| Formula | Symmetry | System | expt. | Theory | Result |
|---|---|---|---|---|---|
| C46H26Br6N8O12 | P-1 | - | - | mTASK | computed smallest direct gap 1.841 eV |
| K2LaO4Y | P2/m | - | - | r²SCAN | computed smallest direct gap 4.057 eV |
| Pb7SSe5Te | R3m | uniaxially strained by +3% along [0001] | - | r²SCAN | computed smallest direct gap 0.737 eV |
| C6H4BCl3N2S | C2/m | - | - | DD-r²SCANH | computed smallest direct gap 4.191 eV |
| BGa4In3P8 | P3m1 | - | - | HSE | computed smallest direct gap 0.418 eV |
| Si2H7NS | Cc | +0.75% biaxial strain in the (001) plane | - | r²SCAN+rVV10 | computed smallest direct gap 3.323 eV |
| Mg3N2 | P-3m1 | (11-20) in-plane biaxial strain of +1.5% | unstrained Mg3N2 (Ia-3): band gap = 2.8 eV | HSE | computed smallest direct gap 2.700 eV; hole mass (harmonic mean over directions) 0.457 m_e; energy relative to the unstrained cell 3.337 meV/atom; mean in-plane stress, positive in tension 3.079 GPa |
| ordered YSc0.5Al0.5N2 | C2/m | uniaxially strained by +2% along [010] | - | LDA (VWN) | computed smallest direct gap 1.178 eV |